{"compound": "Pb3Se4", "space_group": "C2/m, no. 12", "method": "PET-OMAD-S (machine-learned potential)", "lowest optical phonon at the zone centre (negative if imaginary) [cm⁻¹]": 39.16}
{"compound": "Cd2Mg2ZnSe5", "space_group": "R3m", "method": "r2SCAN meta-GGA", "lowest optical phonon at the zone centre (negative if imaginary) [cm⁻¹]": 27.17}
{"compound": "La2Ag2Al", "space_group": "Immm", "method": "r2SCAN meta-GGA", "remark": "without LO-TO splitting", "top optical phonon [cm-1]": 237}
{"compound": "cobalt monosilicide", "space_group": "Pnma, no. 62", "system": "+2.4% biaxial (001) strain at constant perpendicular cell length", "method": "r2SCAN meta-GGA", "density of states within about 0.2 eV of the Fermi level [states/eV per atom]": 0.583, "energy relative to the unstrained cell [meV/atom]": 18.86, "mean in-plane stress, positive in tension [GPa]": 10.38}
{"compound": "GaAlWO6", "space_group": "P-31c", "method": "DFT-LDA", "mean electronic relative permittivity": 5.278, "long-wavelength refractive index (mean over directions)": 2.297, "birefringence (extraordinary less ordinary index)": -0.148}
{"compound": "ScLaO3", "space_group": "C2/c, no. 15", "method": "MACE-MPA-0 (machine-learned potential)", "bulk modulus [GPa]": 140}
{"compound": "Cs2ZnI3Cl", "space_group": "Immm, no. 71", "method": "HLE17", "remark": "doubtful", "hole mass (harmonic mean over directions) [m_e]": 5.234}
{"compound": "TiAlC2", "space_group": "P4/mmm", "method": "GGA-PBEsol", "volume [Å³/atom]": 10}
{"compound": "KHI2", "space_group": "I4/mcm, no. 140", "method": "PET-OMat-S (machine-learned potential)", "shear modulus (Hill average) [GPa]": 4.64, "Young's modulus (Hill average) [GPa]": 11.89, "elastic constant C11 [GPa]": 17.15, "elastic constant C12 [GPa]": 11.62, "elastic constant C13 [GPa]": 3.66, "elastic constant C33 [GPa]": 12.81}
{"compound": "ZrSn3O8", "space_group": "Pmmm, no. 47", "method": "PBE0", "theoretical smallest direct gap [eV]": 4.096}
{"compound": "HgBr3", "space_group": "C2", "method": "HSE06 hybrid DFT", "remark": "doubtful: it relaxed to a cell whose proportions differ from the given one's by over 8%", "volume [Å³/atom]": 42}
{"compound": "La3YS6", "space_group": "P3m1, no. 156", "system": "(11-20) biaxial strain, ε = -1.5%", "method": "GGA-PBEsol", "lowest optical phonon at the zone centre (negative if imaginary) [cm⁻¹]": 59.80, "mean electronic relative permittivity": 7.522, "long-wavelength refractive index (mean over directions)": 2.743}
{"compound": "B2 RuAl", "space_group": "Pm-3m", "system": "+1% biaxial strain in the (110) plane, other dimensions held", "method": "PET-MAD-S 1.6 (machine-learned potential)", "energy relative to the unstrained cell [meV/atom]": 3.774, "mean in-plane stress, positive in tension [GPa]": 4.452}
{"compound": "L10 CoPt", "space_group": "P4/mmm, no. 123", "method": "GGA-PBEsol", "volume [Å³/atom]": 13, "lab value": "volume = 13.34 Å³/atom (diffraction)"}
{"compound": "LaRuRhAs2", "space_group": "I-4m2, no. 119", "system": "lattice fixed to that of CaRuRhAs2", "method": "HSE06 hybrid DFT", "theoretical band gap [eV]": 0.0}
{"compound": "VPtGa", "space_group": "P63/mmc, no. 194", "method": "GGA-PBEsol", "remark": "not the ground state; doubtful; without LO-TO splitting", "top optical phonon [cm-1]": 240}
{"compound": "Cu2As", "space_group": "P4/nmm", "method": "HSE06 hybrid DFT", "energy of formation [eV/atom]": 0.0}
{"compound": "calcium stannate", "space_group": "R-3, no. 148", "system": "(0001) biaxial strain, ε = -1%", "method": "GGA-PBEsol", "energy relative to the unstrained cell [meV/atom]": 2.467, "mean in-plane stress, positive in tension [GPa]": -2.987}
{"compound": "Li2CrOCl5", "space_group": "Cm, no. 8", "method": "GGA-PBEsol", "bulk modulus [GPa]": 18}
{"compound": "Be2Hg2ZnS5", "space_group": "I-4m2, no. 119", "system": "under uniaxial strain of -3.6% in the [110] direction, other dimensions fixed", "method": "r2SCAN meta-GGA", "lowest optical phonon at the zone centre (negative if imaginary) [cm⁻¹]": 13.26, "mean electronic relative permittivity": 6.541, "long-wavelength refractive index (mean over directions)": 2.558}
{"compound": "Bi2SbAsSe2Te4", "space_group": "Pm, no. 6", "method": "r2SCAN+rVV10", "mean electron mass [m_e]": 0.14}
{"compound": "In2Ga2PSb3", "space_group": "Cm", "system": "at 4.5 GPa", "method": "GGA-PBEsol", "remark": "without LO-TO splitting", "top optical phonon [cm-1]": 364}
{"compound": "HfTi2SnC4", "space_group": "P3m1", "method": "r2SCAN50", "theoretical smallest direct gap [eV]": 3.917}
{"compound": "AlB3N3As", "space_group": "R3m, no. 160", "method": "GFN1-xTB (tight binding)", "theoretical band gap [eV]": 0.6}
{"compound": "InGa5Te3Se3", "space_group": "Cm, no. 8", "method": "r2SCAN+D3(BJ)", "shortest distance from In to its first shell of neighbours [Å]": 2.606, "longest distance from In to its first shell of neighbours [Å]": 2.817}
{"compound": "TaW2Mo5", "space_group": "I4/mmm, no. 139", "method": "PET-OMat-S (machine-learned potential)", "shear modulus (Hill average) [GPa]": 114.4, "Young's modulus (Hill average) [GPa]": 298.8, "elastic constant C11 [GPa]": 443.9, "elastic constant C12 [GPa]": 161.4, "elastic constant C13 [GPa]": 161.7, "elastic constant C33 [GPa]": 444.1}
{"compound": "MoPt5", "space_group": "Cmmm, no. 65", "method": "r2SCAN+rVV10", "volume [Å³/atom]": 15}
{"compound": "ReMn2Ga", "space_group": "Fm-3m", "method": "HSE06 hybrid DFT", "shear modulus (Hill average) [GPa]": 152.4, "Young's modulus (Hill average) [GPa]": 388.7, "elastic constant C11 [GPa]": 469.8, "elastic constant C12 [GPa]": 197.6, "elastic constant C44 [GPa]": 164.3, "Poisson's ratio (Hill average)": 0.275}
{"compound": "hexagonal MnPtGa", "space_group": "P63/mmc", "method": "MS0", "net moment [μB/atom]": 1.3, "lab value": "saturation moment per atom = 1.05 μB (Ni2In type, powder, magnetometry)"}
{"compound": "AgCuHfSe3", "space_group": "Cmcm, no. 63", "system": "lattice fixed to that of InCuHfSe3", "method": "GGA-PBEsol", "mean distance to the nearest neighbour [Å]": 2.532, "mean distance from the Ag site to its 12 nearest neighbours [Å]": 3.190}
{"compound": "MgBePb2P4", "space_group": "I-4, no. 82", "method": "HSEsol", "theoretical smallest direct gap [eV]": 0.842}
{"compound": "Mg3Ga2O6", "space_group": "R3m, no. 160", "method": "PET-MAD-S 1.6 (machine-learned potential)", "bulk modulus [GPa]": 157}